| crystal | space group | case | measured | theory | result |
|---|---|---|---|---|---|
| GeSn | No. 3 | - | - | PBE | lattice parameter along the a axis 3.108 Å; cell parameter along the b axis 15.75 Å; cell parameter along the c axis 4.169 Å; density ρ 6.687 g/cm3; mean distance to the closest neighbouring atom 2.806 Å; β (conventional cell) 111.4 deg |
| Cs$_{2}$NO$_{6}$P | No. 6 | (100) in-plane biaxial strain of -1% | - | PBEsol | lattice parameter along the a axis 5.138 Å; cell parameter along the b axis 5.943 Å; cell parameter along the c axis 7.612 Å; density ρ 3.043 g/cm3; mean distance to the closest neighbouring atom 1.701 Å; shortest Cs–neighbor distance in the first coordination shell 2.991 Å |
| P$_{4}$Si$_{3}$ | No. 176 | under 3 GPa pressure | - | PBE | lattice parameter along the a axis 9.671 Å; cell parameter along the c axis 3.646 Å; density ρ 2.341 g/cm3; mean distance to the closest neighbouring atom 2.236 Å; shortest P–neighbor distance in the first coordination shell 2.235 Å; longest P–neighbour distance in the first coordination sphere 2.243 Å |
| hcp platinum | No. 194 | - | Pt (native platinum, Fm-3m): density = 21.5 g/cm³ | r2SCAN | lattice parameter along the a axis 2.737 Å; cell parameter along the c axis 4.762 Å; density ρ 20.97 g/cm3; mean distance to the closest neighbouring atom 2.737 Å; minimum pair distance r$_{min}$ around Pt sites 2.737 Å |
| InGaN2 | Pmc21 | -1% uniaxial strain along [001] | - | PBE | lattice parameter along the a axis 3.386 Å; cell parameter along the b axis 5.923 Å; cell parameter along the c axis 5.454 Å; density ρ 6.454 g/cm3; mean distance to the closest neighbouring atom 2.019 Å; shortest In–neighbor distance in the first coordination shell 2.148 Å |
| Cd3SeTe2 | Cm | +0.5% uniaxial strain along [001] | - | PBEsol | lattice parameter along the a axis 14.89 Å; cell parameter along the b axis 4.496 Å; cell parameter along the c axis 12.73 Å; density ρ 5.782 g/cm3; mean distance to the closest neighbouring atom 2.725 Å; shortest Se–neighbor distance in the first coordination shell 2.643 Å |
| BaCu3Ga4 | P4/mmm | +0.5% biaxial strain in the (001) plane | - | PBE | lattice parameter along the a axis 4.355 Å; cell parameter along the c axis 8.217 Å; density ρ 6.466 g/cm3; mean distance to the closest neighbouring atom 2.675 Å; shortest Ga–neighbor distance in the first coordination shell 2.576 Å; longest Ga–neighbour distance in the first coordination sphere 3.079 Å |
| AlInO$_{3}$ | No. 161 | (11-20) in-plane biaxial strain of +3% | - | PBEsol | lattice parameter along the a axis 5.244 Å; cell parameter along the c axis 13.78 Å; density ρ 5.914 g/cm3; mean distance to the closest neighbouring atom 1.948 Å; shortest O–neighbor distance in the first coordination shell 1.889 Å; longest O–neighbour distance in the first coordination sphere 2.303 Å |
| B$_{3}$GaN$_{3}$P | No. 25 | under 2 GPa pressure | - | rev-vdW-DF2 | lattice parameter along the a axis 2.806 Å; cell parameter along the b axis 6.276 Å; cell parameter along the c axis 5.060 Å; density ρ 3.264 g/cm3; mean distance to the closest neighbouring atom 1.549 Å |
| CuRuTaTi | No. 216 | under 2 GPa pressure | - | PBE | lattice parameter along the a axis 6.223 Å; density ρ 10.84 g/cm3; mean distance to the closest neighbouring atom 2.695 Å; shortest Cu–neighbor distance in the first coordination shell 2.695 Å; longest Cu–neighbour distance in the first coordination sphere 2.695 Å; volumetric change -1.012 % |
| HgSSeZn | No. 160 | (0001) in-plane biaxial strain of -1% | - | PBEsol | lattice parameter along the a axis 4.028 Å; cell parameter along the c axis 20.13 Å; density ρ 6.639 g/cm3; mean distance to the closest neighbouring atom 2.397 Å; shortest Hg–neighbor distance in the first coordination shell 2.530 Å; longest Hg–neighbour distance in the first coordination sphere 2.623 Å |
| paraelectric LiNbO3 | R-3c | -2% biaxial strain in the (11-20) plane | unstrained LiNbO3 (R-3c): a = 5.138, c = 13.499 Å (diffraction); unstrained LiNbO3 (R3c): density = 4700 kg/m³ (single crystal, trigonal 3m) | PBE | lattice parameter along the a axis 5.160 Å; cell parameter along the c axis 13.51 Å; density ρ 4.656 g/cm3; mean distance to the closest neighbouring atom 1.959 Å; shortest Li–neighbor distance in the first coordination shell 1.951 Å; longest Li–neighbour distance in the first coordination sphere 1.971 Å |